Calculated properties

formula, symmetry, system, measured, functional, volume [Å³ per atom]
IrCuI6, "C2/m, No. 12", -, -, rev-vdW-DF2, 32.0
Al3Cu4, "Immm, No. 71", -, -, r²SCAN, 12.8
ordered Ba0.5Sr0.5TiO3, "P4mm, No. 99", biaxially strained by +0.8% in the (001) plane, -, r²SCAN, 12.5
C7H8O2S, "P-1, No. 2", -, "volume = 10.32 Å³/atom (293 K, diffraction)", rVV10, 9.5
Pb2TiLiO6, "R3, No. 146", uniaxial strain ∥ [1-100]: -3%, -, SevenNet-0 (machine-learned potential), 12.8
Au4CuZnGa2, P4/mmm, -, -, rMS-RPBEl, 15.6
MgGeO3, "P21/m, No. 11", -, "MgGeO3 (C2/c): volume = 10.88 Å³/atom (293 K, diffraction)", MACE-MPA-0+D3(BJ) (machine-learned potential), 12.3
ReHf2S3Se3, "Cm, No. 8", biaxially strained by +0.5% in the (001) plane, -, r²SCAN+D3(BJ), 21.9
BiAu2AgCa4, "R-3m, No. 166", -, -, HSE06, 27.1
InCu6Ba2, "P-3m1, No. 164", -, -, WC, 19.8
MgNi12Si3, "P4/mmm, No. 123", -, -, r²SCAN, 10.7
PbTh, "Pm-3m, No. 221", -, PbTh (I41/amd): volume = 29.15 Å³/atom (diffraction), PET-OMat-S (machine-learned potential), 30.7
PtPdSi2, R3m, -, -, TM, 14.1
AsS2, "C2/m, No. 12", -, -, HSE06+D3, 20.8
TaSnTiSe6, "P3m1, No. 156", -, -, BEEF-vdW, 25.8
SnTe2, "R-3m, No. 166", -, -, LDA, 29.4
ZnCoSr2O2S2, "P3m1, No. 156", -, -, WC, 18.3
MoHf3S5Te3, "P3m1, No. 156", -, -, rev-vdW-DF2, 23.5
Ni3PdCo, "Imm2, No. 44", -, -, MACE-MPA-0 (machine-learned potential), 11.9
Sn6AgNi, "R-3, No. 148", -, -, r²SCAN, 24.3
ordered ZnGeP0.5As1.5, "P1, No. 1", uniaxial strain ∥ [100]: +1%, -, r²SCAN, 22.1
Zn2NiIr2OsTa2, "C222, No. 21", at p = 10 GPa, -, GGA-PBEsol, 13.8
B2S2O9, C2, +1.5% biaxial strain in the (001) plane, -, SevenNet-0+D3(BJ) (machine-learned potential), 11.1
Mo2Ta3Nb4, "P-3m1, No. 164", -, -, HSE06, 17.2
Cu2AgCl4, "P-42m, No. 111", at p = 4 GPa, -, PET-MAD-S 1.6 (machine-learned potential), 20.6
CO2, Pnma, at 2 GPa, "CO2 (Pa-3) at ambient pressure: volume = 14.82 Å³/atom (150 K, diffraction)", PBEsol+D3(BJ), 12.1
Mg2CdZnSe4, Cm, -, -, vdW-DF-cx, 26.7
Kr, "Fm-3m, No. 225", -, -, vdW-DF3-opt2, 44.1
ordered GaP0.5Sb0.5, "P3m1, No. 156", -, -, GGA-PBEsol, 24.2
Hg3Zn3Se5Te, P3m1, -, -, GGA-PBEsol, 26.6
InAu3Mg4, "R-3m, No. 166", -, -, BLYP, 19.9
ordered PbMg0.5Hg0.5S2, "Pmm2, No. 25", -, -, GGA-PBEsol, 22.5